First-principles data

When ZnGaGeN3 (space group C222_1) (temperature: 300) is calculated with hybrid DFT (HSE06), the lattice thermal conductivity along the c axis at room temperature (BTE, HSE06) is 79.34 W/m·K. When NiPtS2 (space group Pmna) (temperature: 300) is calculated with hybrid DFT (HSE06), the lattice thermal conductivity along the c axis at room temperature (BTE, HSE06) is 58.64 W/m·K. As measured, GaP (F-43m) has a thermal conductivity of 100 W/(m K) (300 K). When gallium phosphide (temperature: 300) is calculated with hybrid DFT (HSE06), the lattice thermal conductivity along the c axis at room temperature (BTE, HSE06) is 106.84 W/m·K. Measurements on BiVO4 (C2/c) find a thermal conductivity of 1.74 W/(m K) (polycrystal, 96% dense, 295 K, laser flash diffusivity with DSC heat capacity). We ran hybrid DFT (HSE06) on bismuth vanadate (space group P2_1/c) (temperature: 300) and found that its lattice thermal conductivity along the c axis at room temperature (BTE, HSE06) is 1.80 W/m·K. We ran hybrid DFT (HSE06) on SnSi4 (space group R-3m) (temperature: 300) and found that its lattice thermal conductivity along the c axis at room temperature (BTE, HSE06) is 19.03 W/m·K. We ran hybrid DFT (HSE06) on phenakite (beryllium silicate) (temperature: 300) and found that its lattice thermal conductivity along the c axis at room temperature (BTE, HSE06) is 81.44 W/m·K. We ran hybrid DFT (HSE06) on Cu2MgGeTe4 (space group I-42m) (temperature: 300) and found that its lattice thermal conductivity along the c axis at room temperature (BTE, HSE06) is 4.90 W/m·K. We ran hybrid DFT (HSE06) on CsZnIn2P3 (space group Ama2) (temperature: 300) and found that its lattice thermal conductivity along the c axis at room temperature (BTE, HSE06) is 2.08 W/m·K. We ran hybrid DFT (HSE06) on Sc2Al4WO12 (space group R-3) (temperature: 300) and found that its lattice thermal conductivity along the c axis at room temperature (BTE, HSE06) is 10.74 W/m·K. When ZnPt2O5 (space group Pmn2_1) (temperature: 300) is calculated with hybrid DFT (HSE06), the lattice thermal conductivity along the c axis at room temperature (BTE, HSE06) is 20.76 W/m·K. When BeB2S4 (space group I-4) (temperature: 300, grain: 20) is calculated with hybrid DFT (HSE06), the lattice thermal conductivity along the c axis at room temperature (BTE, HSE06) is 77.12 W/m·K. We ran hybrid DFT (HSE06) on brannerite-type magnesium metavanadate (temperature: 300) and found that its lattice thermal conductivity along the c axis at room temperature (BTE, HSE06) is 2.33 W/m·K. When AgPtRhO4 (space group P2/m) (temperature: 300) is calculated with hybrid DFT (HSE06), the lattice thermal conductivity along the c axis at room temperature (BTE, HSE06) is 23.64 W/m·K. We ran hybrid DFT (HSE06) on Be3PoTe2 (space group P3m1) (temperature: 300) and found that its lattice thermal conductivity along the c axis at room temperature (BTE, HSE06) is 28.94 W/m·K. We ran hybrid DFT (HSE06) on ZnBeGeSiN4 (space group I-4) (temperature: 300) and found that its lattice thermal conductivity along the c axis at room temperature (BTE, HSE06) is 61.93 W/m·K. Experiment gives HfSiO4 (I41/amd) a thermal conductivity of 11 W/(m K) (polycrystal, 295 K). When zircon-type hafnium silicate (temperature: 300) is calculated with hybrid DFT (HSE06), the lattice thermal conductivity along the c axis at room temperature (BTE, HSE06) is 21.74 W/m·K. When Sr2ScGaO5 (space group Ima2) (temperature: 300) is calculated with hybrid DFT (HSE06), the lattice thermal conductivity along the c axis at room temperature (BTE, HSE06) is 3.00 W/m·K. We ran HSE06+D3 on WMoS4 (space group P-6m2) (temperature: 300) and found that its lattice thermal conductivity along the c axis at room temperature (BTE, HSE06) is 4.19 W/m·K. We ran hybrid DFT (HSE06) on NbSbO5 (space group Cc) (temperature: 300) and found that its lattice thermal conductivity along the c axis at room temperature (BTE, HSE06) is 17.31 W/m·K. When Sc3AsSe3 (space group Pm-3m) (temperature: 300) is calculated with hybrid DFT (HSE06), the lattice thermal conductivity along the c axis at room temperature (BTE, HSE06) is 6.99 W/m·K. We ran hybrid DFT (HSE06) on Mg2BeS3 (space group Imm2) (temperature: 300) and found that its lattice thermal conductivity along the c axis at room temperature (BTE, HSE06) is 20.17 W/m·K. We ran hybrid DFT (HSE06) on calcium nitride (space group Pbca) (temperature: 300) and found that its lattice thermal conductivity along the c axis at room temperature (BTE, HSE06) is 4.20 W/m·K. When PbTiO3 (P4mm) is measured, the thermal conductivity is 2 W/(m K) (single crystal). When tetragonal perovskite lead titanate (temperature: 300) is calculated with hybrid DFT (HSE06), the lattice thermal conductivity along the c axis at room temperature (BTE, HSE06) is 3.37 W/m·K. When Lu2IBr5 (space group C2) (temperature: 300) is calculated with hybrid DFT (HSE06), the lattice thermal conductivity along the c axis at room temperature (BTE, HSE06) is 0.62 W/m·K. When osarsite (OsAsS) (temperature: 300) is calculated with hybrid DFT (HSE06), the lattice thermal conductivity along the c axis at room temperature (BTE, HSE06) is 50.68 W/m·K. We ran hybrid DFT (HSE06) on Y3TaO7 (space group C2221) (temperature: 300) and found that its lattice thermal conductivity along the c axis at room temperature (BTE, HSE06) is 4.01 W/m·K. When Be4TeO7 (space group F-43m) (temperature: 300) is calculated with hybrid DFT (HSE06), the lattice thermal conductivity along the c axis at room temperature (BTE, HSE06) is 73.17 W/m·K. When AlC2P (space group I-42d) (temperature: 300) is calculated with hybrid DFT (HSE06), the lattice thermal conductivity along the c axis at room temperature (BTE, HSE06) is 234.77 W/m·K. In the lab, CuInTe2 (I-42d) shows a thermal conductivity of 5.64 W/(m K) (polycrystal, 295 K, less the electrons' part, laser flash). When CuAu-ordered copper indium telluride (temperature: 300) is calculated with hybrid DFT (HSE06), the lattice thermal conductivity along the c axis at room temperature (BTE, HSE06) is 6.47 W/m·K. When CuAu-ordered GaAlN2 (space group P-4m2) (temperature: 300) is calculated with hybrid DFT (HSE06), the lattice thermal conductivity along the c axis at room temperature (BTE, HSE06) is 122.83 W/m·K and the κ_L enhancement of the isotopically pure crystal over natural abundance at room temperature in HSE06 is 6.6 %. When MgZnS2 (space group I-42d) (temperature: 300) is calculated with hybrid DFT (HSE06), the lattice thermal conductivity along the c axis at room temperature (BTE, HSE06) is 15.57 W/m·K. When RbGaSi7P2 (space group P21/m) (temperature: 300) is calculated with hybrid DFT (HSE06), the lattice thermal conductivity along the c axis at room temperature (BTE, HSE06) is 2.23 W/m·K.